First-principles data

Task: estimate the WC result for Nb4CN3 (P3m1) (-2.25% biaxial strain in the (0001) plane).
Answer: atomic volume 12.8 Å^3/atom

Task: estimate the WC result for Co3PdGeSi3 (R3).
Answer: density of states within about 0.2 eV of the Fermi energy 0.442 states/eV per atom

Q: What does GGA-PBEsol give for Mn2Ni4ZnGe (C2/m) (-1.2% uniaxial strain along [001])?
A: The maximum first-shell Mn–neighbour separation r_max is 2.632 Å and the average lateral strain is 0.472 %.

Task: estimate the GGA-PBEsol result for titanium monosilicide (Cmmm).
Answer: atomic volume 14.1 Å^3/atom

Q: What does RPBE give for Zr6NiTe2 (P-62m)?
A: The density of states within about 0.2 eV of the Fermi energy is 0.631 states/eV per atom.

Q: What does r2SCAN meta-GGA give for HfRh3 (Pm-3m) (at 4 GPa)?
A: The density of states within about 0.2 eV of the Fermi energy is 0.769 states/eV per atom, the average vF is 4.801 10⁵ m/s and the temperature of fusion (T_fus) is 2371 K.
Experimentally, HfRh3 (Pm-3m) at ambient pressure has a melting point of 2278 K (quoted from Okamoto's review of the experimental Hf-Rh phase diagram).

Q: What does r2SCAN meta-GGA give for Ti2PtPdSi2 (Pmn21) (+3% biaxial strain in the (100) plane)?
A: The strain energy is 22.40 meV atom⁻¹ and the half-trace of the in-plane stress tensor (compression negative) is 7.888 GPa.

Q: What does r2SCAN meta-GGA give for ordered Si0.5Ge0.5 (P3m1)?
A: The elastic constant C33 is 204.9 GPa, the elastic constant C44 is 50.16 GPa, the ν (Hill average) is 0.202, the empirical-model Hv is 9.547 GPa, the longitudinal sound speed in the polycrystalline material is 6.568 km/s and the transverse elastic wave velocity in the polycrystal is 4.013 km/s.

Task: estimate the MACE-MPA-0+D3(BJ) (machine-learned potential) result for MgLu2O4 (I4/mmm).
Answer: ΔHf -3.34 eV/atom

Q: What does rigid-ion Morse (force field) give for Ba2SrZr3O9 (P-3m1)?
A: The wavenumber of the lowest-lying optical phonon at the Brillouin zone centre (negative if imaginary) is 81.12 1/cm.

Q: What does HSE06 hybrid DFT give for ordered Hf0.75Zr0.25Se1.25Te0.75 (Pm) (-4.5% biaxial strain in the (001) plane, other dimensions held)?
A: The theoretical E_gap is 0.00 eV.

Task: estimate the GGA-PBEsol result for Pb2Zn2SeTe3 (R3m).
Answer: electron effective mass 0.44 m_e

Task: estimate the GGA-PBE result for CrVPt2Cd2 (R3m) (remark: not the ground state).
Answer: atomic volume 20.2 Å^3/atom

Q: What does GGA-PBE give for L21 Co2FeAl?
A: The atomic volume is 11.6 Å^3/atom.

Task: estimate the r2SCAN meta-GGA result for ordered Ti0.5Zr0.5O2 (I41/a) (remark: doubtful: it includes the strain energy of another functional's geometry).
Answer: ΔE relative to R-3m -178.7 meV atom⁻¹

Task: estimate the PBE+D3 result for ZnSiN2 (R3m).
Answer: hole eff. mass (directional harmonic avg.) 0.559 m_e

Q: What does GGA-PBEsol give for Li4NbO4 (I4/m) (+1.5% biaxial strain in the (001) plane, other dimensions held)?
A: The average nearest-neighbour interatomic distance is 1.944 Å, the distance from lithium to the closest atom in its first coordination shell is 1.947 Å and the maximum first-shell Li–neighbour separation r_max is 2.052 Å.

Q: What does SevenNet-0 (machine-learned potential) give for Sc3InGaN5 (R3m)?
A: The ΔHf is -1.11 eV/atom.

Task: estimate the BLYP result for TiMoAl2 (P4/mmm) (remark: doubtful).
Answer: average vF 2.855 10⁵ m/s

Q: What does GFN1-xTB (tight binding) give for tungsten(IV) sulfide (P63/mmc) (-2.4% biaxial strain in the (0001) plane)?
A: The strain energy is 15.46 meV atom⁻¹ and the half-trace of the in-plane stress tensor (compression negative) is -6.302 GPa.

Q: What does GGA-PBEsol give for rock-salt hafnium(III) nitride (Fm-3m)?
A: The elastic constant C44 is 125.5 GPa, the ν (Hill average) is 0.255, the longitudinal sound speed in the polycrystalline material is 6.083 km/s, the transverse elastic wave velocity in the polycrystal is 3.490 km/s and the Debye temperature from elastic wave velocities is 513.2 K.
In experiments on HfN (Fm-3m), the C44 is 150 GPa (295 K, neutron scattering), the Poisson's ratio is 0.28 (sound velocity) and the Debye temperature is 291 K (NaCl type, 298 K, diffraction, X-ray Debye-Waller factors).

Task: estimate the DFT-LDA result for ordered Mo2Se0.5S0.5 (P3m1).
Answer: atomic volume 15.5 Å^3/atom

Task: estimate the GGA-PBEsol result for ordered Ba0.5Ca0.5HfO3 (P4/mmm).
Answer: length of lattice vector a 5.813 Å, c-axis length 4.105 Å, crystallographic density Dx 7.546 g/cm³ and average nearest-neighbour interatomic distance 2.222 Å

Q: What does GGA-PBEsol give for KYTi2O6 (P4/mmm)?
A: The theoretical minimum vertical band gap is 2.014 eV.

Q: What does r2SCAN+D3(BJ)-ATM give for NbRu2IrO8 (Imm2) (at 10 GPa)?
A: The density of states within about 0.4 eV of the Fermi energy is 0.437 states/eV per atom.

Task: estimate the r2SCAN meta-GGA result for an isolated sheet of germanium(II) selenide (+1% uniaxial strain in its plane, at right angles to a shortest lattice vector).
Answer: conduction band minimum below the vacuum level 3.27 eV

Task: estimate the PW91 result for an isolated sheet of Hf3VSe8 (remark: doubtful: it includes the strain energy of another functional's geometry).
Answer: ΔHf -1.13 eV/atom

Task: estimate the r2SCAN meta-GGA result for WTaO4 (I-4m2) (at 12 GPa, started as F222).
Answer: density of states within about 0.2 eV of the Fermi energy 0.195 states/eV per atom

Task: estimate the MACE-MPA-0 (machine-learned potential) result for IrRhNiAl3 (P3m1).
Answer: ΔHf -0.88 eV/atom

Task: estimate the r2SCAN meta-GGA result for an isolated sheet of GeSb2SeTe3 (+4% biaxial strain in its plane) (remark: doubtful).
Answer: ionisation energy 4.93 eV

Q: What does GGA-PBE give for Li2NiZrO4 (C2/m) (-2.4% uniaxial strain along [010], other dimensions held)?
A: The magnetic moment per atom is 0.25 μB/atom.

Task: estimate the PET-OMat-S (machine-learned potential) result for Al2AsSb (R3m).
Answer: bulk modulus B 57 GPa